Calculated properties

At the r2SCAN meta-GGA level, B1 AlN shows a lattice constant a of 4.034 Å. In experiments on it, a = 4.045 Å (powder). At the r2SCAN meta-GGA level, MgCd2Te3 (I-4m2) shows a volume of 34.7 Å³/atom. According to rSCAN, a nanosheet of BN (P-6m2) (5-layer) has an electron affinity of 1.20 eV. Experimentally, BN (cubic, F-43m) has an electron affinity of -0.3 eV. According to PBE+D3(BJ), a neutral Se-on-Mo antisite (next to 5 S and 1 Se) in W2Mo2S5Se3 (Pm) (24-atom cell) has a calculated widest gap near the Fermi level of 0.497 eV and a calculated gap between filled and empty levels of 0.000 eV.